Calculated properties

| Compound | Space group | Case | measured | Method | Remark | Result |
|---|---|---|---|---|---|---|
| VHfSe4 | - | sheet, -1% uniaxial strain along a shortest lattice vector | - | PBEsol | - | magnetic moment 0.19 μB/atom |
| NbTa3O10 | Pm, No. 6 | at 10 GPa | - | PBEsol | - | calculated smallest direct gap 2.625 eV |
| MgPbO2 | P4mm | - | - | SevenNet-0+D3(BJ) (machine-learned potential) | - | volume 17.0 Å³/atom |
| Hg2Na2CTe | P-6m2, No. 187 | on the lattice of Na2Hg2CSe | - | r2SCAN | - | calculated band gap 0.00 eV |
| YLaS3 | P3m1, No. 156 | -0.5% uniaxial strain along [11-20] | - | PBEsol | - | lattice constant a 4.496 Å; lattice constant c 6.887 Å; density 4.481 g/cm³; mean distance to the nearest neighbour 2.759 Å; shortest distance from Y to its first shell of neighbours 2.662 Å; longest distance from Y to its first shell of neighbours 2.675 Å |
| ReTeMoO9 | Amm2, No. 38 | - | - | r2SCAN | doubtful: it includes the strain energy of another functional's geometry | formation energy -1.46 eV/atom |
| MoTe2 | - | sheet | - | PBE | without LO-TO splitting | highest zone-center phonon 286 cm-1 |
| LiSbCr2O6 | Cmm2, No. 35 | - | - | r2SCAN | - | magnetic moment 0.40 μB/atom |
| AlYInN3 | Cm, No. 8 | - | - | HSE06@PBE | - | calculated smallest direct gap 2.247 eV |
| SrZrO3 | Pnma | -3% uniaxial strain along [010], other dimensions held | - | PBE0@PBE | - | calculated band gap 6.48 eV |
| Zr2S3Te | P3m1, No. 156 | +3% biaxial strain in the (0001) plane | - | PBE+D3(BJ) | - | strain normal to the (0001) plane -3.253 % |
| Al3Te4 | Fd-3m, No. 227 | - | - | MACE-MPA-0 (machine-learned potential) | - | volume 28.3 Å³/atom |
| SnGe2 | P6/mmm, No. 191 | - | - | GFN1-xTB (tight binding) | - | energy relative to the P3m1 structure 69.09 meV/atom |
| Ta2LuYO8 | P2, No. 3 | - | - | PBEsol | - | static dielectric constant 17.1 |
| NiRu2VSi2 | Pmc21, No. 26 | - | - | PBE | - | density 8.025 g/cm³; mean distance to the nearest neighbour 2.447 Å; lattice constant a 3.987 Å; lattice constant b 7.585 Å; lattice constant c 5.035 Å; mean distance from the Ru site to its 4 nearest neighbours 2.463 Å |
| TaZrC2 | R-3m, No. 166 | +1% uniaxial strain along [0001] | - | MACE-MPA-0 (machine-learned potential) | - | energy relative to the unstrained cell 1.884 meV/atom; uniaxial stress, positive in tension 5.006 GPa |
| breithauptite (NiSb) | P63/mmc, No. 194 | - | - | LDA | - | density of states within about 0.2 eV of the Fermi level 0.524 states/eV per atom; mean Fermi velocity 5.867 10⁵ m/s |
| Sn2HfPb3O9 | P4/mmm, No. 123 | at 5 GPa | - | SevenNet-0 (machine-learned potential) | - | volume 13.7 Å³/atom |
| SnZnPAs | I212121, No. 24 | -3% biaxial strain in the (001) plane | - | GLLB-SC | - | calculated smallest direct gap 0.591 eV |
| L12 Pt3Pb | Pm-3m | - | volume = 16.71 Å³/atom (diffraction) | PBE | - | volume 17.6 Å³/atom |
| NbHf2O6 | P-3m1, No. 164 | +1.5% biaxial strain in the (0001) plane | - | PBEsol | - | volume 10.5 Å³/atom |
| Cd4P6ICl | C2, No. 5 | -1.6% biaxial strain in the (010) plane | - | PBE | - | volume 23.6 Å³/atom |
| Al4NiCoIr2 | P4/mmm, No. 123 | - | - | PBEsol | - | density 10.04 g/cm³; mean distance to the nearest neighbour 2.531 Å; lattice constant a 5.883 Å; lattice constant c 2.916 Å; mean distance from the Ir site to its 8 nearest neighbours 2.540 Å |
| ZrSn3S8 | R-3m | - | - | PET-OMat-S (machine-learned potential) | without LO-TO splitting | highest zone-center phonon 311 cm-1 |
| B2SbP | P-4m2, No. 115 | - | - | PBEsol | - | lattice constant a 3.432 Å; lattice constant c 4.920 Å; density 4.996 g/cm³; mean distance to the nearest neighbour 2.065 Å |
| Ga3AlAs2Bi2 | Cm | - | - | PBEsol | - | shear modulus (Hill average) 28.86 GPa; Young's modulus (Hill average) 73.24 GPa; Poisson's ratio (Hill average) 0.269; longitudinal speed of sound in a polycrystal 3.837 km/s; transverse speed of sound in a polycrystal 2.158 km/s; elastic Debye temperature 238.5 K |
| ReWSSe3 | P3m1, No. 156 | - | - | PBE+D3(BJ) | - | formation energy -0.41 eV/atom |
| Be3Ni | Pm-3m, No. 221 | - | - | r2SCAN | - | density of states within about 0.2 eV of the Fermi level 0.300 states/eV per atom; mean Fermi velocity 8.749 10⁵ m/s |
| FeSi-type RuSi | P213 | - | - | LDA | without LO-TO splitting | highest zone-center phonon 453 cm-1 |
| MgSnN2 | I-42d | - | - | GLLB-SC | - | hole mass (harmonic mean over directions) 0.554 m_e |
| VHfO4 | P21, No. 4 | +3% biaxial strain in the (010) plane | - | r2SCAN | - | calculated band gap 0.45 eV |
| NbZr2Sr3O9 | P-3m1, No. 164 | +1.5% uniaxial strain along [11-20] | - | PBE | - | energy relative to the unstrained cell 1.762 meV/atom; uniaxial stress, positive in tension 2.689 GPa |